Calculated properties

layered LiMoO2 in R-3m, #166, (10-10) surface plane, film 6.4 angstroms in thickness by DFT-r2SCAN -> density of states within about 0.2 eV of the Fermi energy 0.353 states/eV per atom
Ca-Y-Pt compound CaYPt2, (110) thin film, approximately 10 Å thick, indexed in the ordered unit cell, with Cd on the outermost Ca sites by DFT-HSE06 (remark: doubtful) -> density of states within about 0.2 eV of the Fermi energy 0.394 states/eV per atom
Sc-Rh-Al compound Sc3Rh2Al in P4/mmm, #123 by DFT-r2SCAN -> cell volume per atom 17.5 Å³/atom
calcium lead sulfide (CaPb4S5) in Immm, #71 by DFT (LDA) -> cell volume per atom 24.8 Å³/atom
ZnGaNO in Pmc21 by DFT-PBEsol -> cell parameter a 3.203 Å, b 5.586 Å, c lattice constant 5.209 Å, volumetric mass density 5.883 g cm⁻³, mean nearest-neighbour distance 1.919 Å, average nearest-neighbor distance around O (CN = 4) 2.004 Å
Mg5Rh6Te in Cmmm, (010) surface, 6.6 Å film by BEEF-vdW -> density of states within about 0.2 eV of the Fermi energy 0.557 states/eV per atom
titanium vanadium carbide (Ti7VC4) in R3m, #160, Zr dopant on a Ti site (Zr(Ti)) (site 2 of 3), with 7.14% zirconium by DFT-HSE06 -> density of states within about 0.4 eV of the Fermi energy 0.384 states/eV per atom
ordered Cd0.2Hg0.8Se0.4S0.6 in C2, #5 by DFT-HSE06 (remark: doubtful: it includes the strain energy of another functional's geometry) -> enthalpy of mixing ΔH_mix from the I-4 end members CdHg4Se5 and CdHg4S5 4.814 meV/atom
Ti3Cr2Si3 in P63/mcm by mBEEF (remark: doubtful: the average over energy may be far from the value at the Fermi level itself, and can even change the other way) -> density of states within about 0.4 eV of the Fermi energy 0.686 states/eV per atom
Hf-Zr-Co-Al compound Hf3Zr3CoAl2 in P-62m, #189 by DFT-PBEsol -> density of states within about 0.4 eV of the Fermi energy 0.970 states/eV per atom
Ca-Pd-Zn compound Ca2Pd3Zn in R-3m, #166 by DFT-r2SCAN -> cell parameter a 5.600 Å, c lattice constant 12.35 Å
rubidium cobalt nickel sulfide (Rb2Co2NiS4) in Fmmm, #69, Au dopant on a Ni site (Au(Ni)), 1 of 4 replaced by PET-OMat-S (machine-learned potential) -> energy of substitution 1.20 eV
hafnium titanium oxide (Hf2TiO6) in P4_2/mnm, #136, (001) surface plane, film 18.7 angstroms in thickness by HISS -> ionization potential 6.18 eV
yttrium iridium silicide (YIrSi) in Pnma, #62, (010) surface plane, film 8.4 angstroms in thickness by DFT (LDA) -> density of states within about 0.2 eV of the Fermi energy 0.532 states/eV per atom
Mg-Pd-Ga compound Mg2Pd2Ga3 in C2/m, #12 by r2SCAN+SOC -> cell volume per atom 17.0 Å³/atom
Co2FeAl in Fm-3m, In substituting for Fe, 1 in 8 by DFT-PBEsol -> density of states within about 0.4 eV of the Fermi energy 0.442 states/eV per atom, spin polarisation in the vicinity of the Fermi level 6.83 %, net spin magnetisation per cell 34.94 μ_B, largest local spin magnetic moment μ_spin 2.766 μ_B
RuB2 in Pmmn, O substituting for B, 1 in 16 by DFT-PBEsol -> energy of substitution 0.58 eV
ruthenium cobalt nickel germanide (Ru2CoNiGe4) in Cm, #8, (010) surface plane, film 7.5 angstroms in thickness by DFT-HSE06 -> work function φ 4.71 eV
CsAgPSe3 in P21/c, neutral Se vacancy (site 3 of 3), 24-atom cell by DFT-HSE06 -> calculated largest eigenvalue gap in the neighborhood of the Fermi level 2.665 eV, calculated E_gap (HOMO-LUMO) 2.665 eV [observed: undoped CsAgPSe3 (P21/c): band gap = 2.55 eV (powder, 295 K, diffuse reflectance)]
thallium indium titanium fluoride (TlInTiF6) in Cm, #8, neutral F vacancy (V(F)) (site 1 of 4), supercell size: 36 atoms, reference: pure elements by DFT-HSE06 (remark: doubtful: it includes the strain energy of another functional's geometry) -> formation energy 4.67 eV
Ti-Fe-Rh compound Ti4FeRh in P4/mmm, #123, (110) surface plane, film 8.5 angstroms in thickness by HSE12+SOC -> work function φ 4.30 eV
ordered W0.25Mo0.75S1.75Te0.25 in Pm, #6, neutral S vacancy (V(S)) (site 7 of 7), supercell size: 24 atoms, reference: pure elements by DFT (LDA) (remark: doubtful: it includes the strain energy of another functional's geometry) -> formation energy 3.99 eV
Ag2HgSiSe2Te2 in Aem2, #39 by DFT-r2SCAN -> volumetric mass density 6.179 g cm⁻³, mean nearest-neighbour distance 2.509 Å, cell parameter a 8.859 Å, b 8.867 Å, c lattice constant 11.73 Å, average nearest-neighbor distance around Ag (CN = 4) 2.742 Å
Ba-Au compound Ba2Au in I4/mcm, #140, (100) surface plane, film 7.8 angstroms in thickness by DFT-r2SCAN -> γ_surf 0.23 J m⁻²
Sc-Ru-Ga compound Sc4Ru3Ga in R-3m, #166, (10-10) surface plane, film 3.9 angstroms in thickness by DFT-r2SCAN -> density of states within about 0.2 eV of the Fermi energy 0.648 states/eV per atom
Bi2Sb2Ga2Te9 in C2/m by rVV10 -> formation energy from the elements -0.15 eV per atom
Ga6N3P2As in Pm, #6, neutral P vacancy (V(P)) (site 1 of 2), 24-atom host supercell by N12 -> density of states within about 0.4 eV of the Fermi energy 0.131 states/eV per atom
BaYb2NiO5 in Immm, (100) surface, 3.7 Å film by DFT-r2SCAN (remark: doubtful: the cell isn't fully relaxed) -> calculated band-gap energy 0.00 eV
Sr2RuH6 in Fm-3m, (110) surface, 10.6 Å film by DFT-r2SCAN -> ionization potential 3.98 eV
magnesium copper selenide (MgCu2Se2), (11-20) thin film, approximately 8 Å thick, indexed in the ordered unit cell, with Te on the outermost Se sites by HSE12 -> calculated band-gap energy 1.82 eV
ordered Sc0.5In0.375Al0.125N in Pm, #6, neutral N interstitial (N(i)), supercell size: 32 atoms, reference: pure elements by DFT (LDA) (remark: doubtful: it includes the strain energy of another functional's geometry) -> formation energy 1.95 eV
Ag3Cd2HgP3S12 in C2, #5 by DFT-HSE06 -> cell volume per atom 24.8 Å³/atom